Simulation summary

## Pt₃NiTa₆ (space group #38), +1.5% biaxial strain parallel to (100)
EAM (force field) results
V/N: 17.0 Å^3/atom

## PtCs₂F₄Cl₂ (space group #139)
WC results
V/N: 21.1 Å^3/atom

## NbBiBa₂O₆ (space group #12)
DFT-PBEsol results
V/N: 15.5 Å^3/atom

## MnAl (space group P4/mmm)
BEEF-vdW results
V/N: 12.8 Å^3/atom

## gallium monophosphide (space group #136)
GFN1-xTB (tight binding) results
V/N: 23.7 Å^3/atom
experimental value: GaP (F-43m): volume 20.24 Å³/atom (diffraction)

## ordered Ta₀.₇₅Nb₀.₂₅Te₂ (space group #166)
HSE06+D3(BJ) results
V/N: 24.6 Å^3/atom

## niobium monotelluride (space group #187)
DFT (LDA) results
V/N: 20.7 Å^3/atom

## Ru₂YSb₂ (space group #139)
DFT-PBEsol results
V/N: 20.6 Å^3/atom